Calculated properties

PBEsol run on rhombohedral Cd3 S1 Te3 Zn1 (No. 160), (112̄0) in-plane biaxial strain of +1.5% (remark: without LO-TO splitting) finished: highest phonon wavenumber at q = 0 (without LO–TO splitting) = 261 cm-1
LDA run on orthorhombic Au1 C2 N3 (No. 63) (remark: doubtful: it relaxed to a cell whose proportions differ from the given one's by over 8%; without LO-TO splitting) finished: highest phonon wavenumber at q = 0 (without LO–TO splitting) = 2426 cm-1
MACE-MPA-0 (machine-learned potential) run on orthorhombic Co3 Ga2 Ge1 (No. 65), [100]–[001] shear strain: +2.4% (remark: without LO-TO splitting) finished: highest phonon wavenumber at q = 0 (without LO–TO splitting) = 247 cm-1
MACE-MPA-0 (machine-learned potential) run on cubic Ca3 Ga1 O1 (No. 221), (001) in-plane biaxial strain of -0.8% (remark: without LO-TO splitting) finished: highest phonon wavenumber at q = 0 (without LO–TO splitting) = 277 cm-1
r2SCAN run on monoclinic Ba4 O1 S3 (No. 12), fixed Ra₄S₃O cell (remark: without LO-TO splitting) finished: highest phonon wavenumber at q = 0 (without LO–TO splitting) = 257 cm-1
PBEsol run on tetragonal Ag4 La1 Zn2 (No. 139) (remark: without LO-TO splitting) finished: highest phonon wavenumber at q = 0 (without LO–TO splitting) = 186 cm-1
PET-MAD-S 1.6 (machine-learned potential) run on cubic Mg1 N1 Y3 (No. 221) (remark: without LO-TO splitting) finished: highest phonon wavenumber at q = 0 (without LO–TO splitting) = 337 cm-1
HISS run on scheelite-type ScVO₄ (No. 88) (remark: without LO-TO splitting) finished: highest phonon wavenumber at q = 0 (without LO–TO splitting) = 900 cm-1 [experimental value: highest zone-centre phonon 826.1 cm⁻¹ (powder, Raman)]